Calculated properties

formula	space group	expt.	method	modulus of rigidity [GPa]	tensile modulus [GPa]
ordered Mg0.5Cd0.5	Pmma, #51	-	r²SCAN	25	65
Zr5CuPb3	P63/mcm, #193	-	r²SCAN	66	165
Ga2Sn2S5	Pna21	-	r²SCAN	17	42
CuPd5Se8	F-43m	-	r²SCAN	21	58
ZnWN2	P63/mmc, #194	-	r²SCAN	126	330
LaIn2	Imma, #74	-	r²SCAN	33	82
Bi3Se2S2	C2/m	-	PBEsol	7	21
molybdenum mononitride (MoN)	P63/mmc, #194	MoN (P63mc): shear modulus 190 GPa (ultrasonic sound velocities)	r²SCAN	227	567
Sc2MoO6	P42/mnm, #136	-	r2SCAN+rVV10	88	230
rhombohedral lanthanum oxyfluoride	R-3m, #166	-	r2SCAN+rVV10	55	143
HfTa2B4	Immm, #71	-	r²SCAN	237	556
Sc2MgGe2	P4/mbm, #127	-	r²SCAN	68	161
dihafnium silicide (Hf2Si)	I4/mcm, #140	-	r²SCAN	109	263
HfPtZn	Pnma, #62	-	PBEsol	29	81
Zr2CTe	P63/mmc, #194	-	r2SCAN+rVV10	99	242
Cs5P2I	I4/mcm, #140	-	r2SCAN+rVV10	6	14